crystal & space group & system & theory & result & measured \\
\hline
ordered Ta$_{0.5}$Nb$_{0.5}$B (010) surface & Amm2, No. 38 & 4.9 Å film & DFT (PBEsol) & mean distance to the closest neighbouring atom 2.062 Å; vertical distance between the film's topmost and bottommost nuclei 3.129 Å; smallest interatomic separation 1.780 Å & - \\
1T-VS$_2$ & - & - & r2SCAN+D3(BJ) & cell parameter a 3.176 Å; length of lattice vector c 5.798 Å & a = 3.22 Å \\